Computed values

wurtzite-stannite CZTS was studied in hybrid DFT (HSE06), where its computed band gap equals 1.34 eV.
Within DFT (r2SCAN), monoclinic NaYI₄ [P2/c, No. 13] is found to have a computed band gap of 3.43 eV.
Within r2SCANh, trigonal SrMn₂F₆ [P3̄1m, No. 162] is found to have a computed band gap of 3.97 eV.
Within hybrid DFT (HSE06), Cu2HgSnSe2S2 [C2] is found to have a computed band gap of 0.59 eV.
Within DFT (PBEsol), Mo2Si [I4/mcm] is found to have a computed band gap of 0.00 eV.
Hf5O2 [C2/c] was studied in DFT (r2SCAN), where its computed band gap equals 0.00 eV.
CrTe8Se7O32 [P1] was studied in hybrid DFT (HSE06), where its computed band gap equals 3.36 eV.
Within r2SCAN+rVV10, monoclinic NbNi₂Se₃ [P2₁/m, No. 11] is found to have a computed band gap of 0.00 eV.
Within hybrid DFT (HSE06), Ba3Sb2O6 [P-1] is found to have a computed band gap of 3.78 eV.
Within r2SCAN+rVV10, Ag8Hg16In7RuSe32 [P1] is found to have a computed band gap of 0.00 eV.
rhombohedral barium chromate(V) (Ba₃Cr₂O₈) [R3̄m, No. 166] was studied in DFT (r2SCAN), where its computed band gap equals 0.17 eV.
Within hybrid DFT (HSE06), Ag2CdGeSeS3 [Cm] is found to have a computed band gap of 1.40 eV.
cubic Lu₂CdO₄ [Fd3̄m, No. 227] was studied in DFT (r2SCAN), where its computed band gap equals 2.53 eV.
Within hybrid DFT (HSE06), tetragonal MgP₂ [P4₁2₁2, No. 92] is found to have a computed band gap of 2.15 eV.
Within hybrid DFT (HSE06), rhombohedral MnAs₂Se₄ [R3̄m, No. 166] is found to have a computed band gap of 1.03 eV.
Within hybrid DFT (HSE06), monoclinic LiTl₃O₂ [C2/m, No. 12] is found to have a computed band gap of 1.17 eV.
Within hybrid DFT (HSE06), C4H6O5N6 [P21] is found to have a computed band gap of 3.35 eV.
Within G0W0 with spin-orbit coupling, tetragonal Mg₃ZnTe₄ [I4̄2m, No. 121] is found to have a computed band gap of 3.42 eV.
orthorhombic Sr₁₆TaNb₇O₂₄N₈ [Amm2, No. 38] was studied in G0W0 with spin-orbit coupling, where its computed band gap equals 1.82 eV.
Within hybrid DFT (HSE06), Na2Zn2S3 [P21/c] is found to have a computed band gap of 3.29 eV. In experiments on Na2Zn2S3 (C2/c), the band gap is 3.6 eV (powder, diffuse reflectance).
L12 Pt₃Cu was studied in r2SCAN+rVV10, where its computed band gap equals 0.00 eV.
triclinic BaSr₃Ca₄Co₄(PO₄)₈ [P1, No. 1] was studied in r2SCAN+U, where its computed band gap equals 3.53 eV.
rhombohedral Mg₄GeSi [R3̄m, No. 166] was studied in DFT (r2SCAN), where its computed band gap equals 0.43 eV.
Within DFT (r2SCAN), hexagonal Ba₂Ca₃Al₅Si₅ [P6̄m2, No. 187] is found to have a computed band gap of 0.00 eV.